DFT results

formula; symmetry; system; observed; theory; calculated smallest direct gap [eV]
N; R-3c; +3.6% shear strain between [1-100] and [11-20]; N2 (Pa-3): optical gap 8.5 eV (film, 6 K, VUV absorption); GW (G0W0@r2SCAN); 13.63
MgPbP2; I-42d, tetragonal; uniaxial strain ∥ [001]: +1.6%; -; GLLB-SC; 1.232
CBr3F; Pnma, orthorhombic; -; -; HSE06+D3(BJ); 4.670
Ba2BiNbO6; C2/m; -; Ba2BiNbO6 (double perovskite, R-3): smallest direct gap 3.24 eV (film, UV-vis transmission and reflection); HSE06; 3.172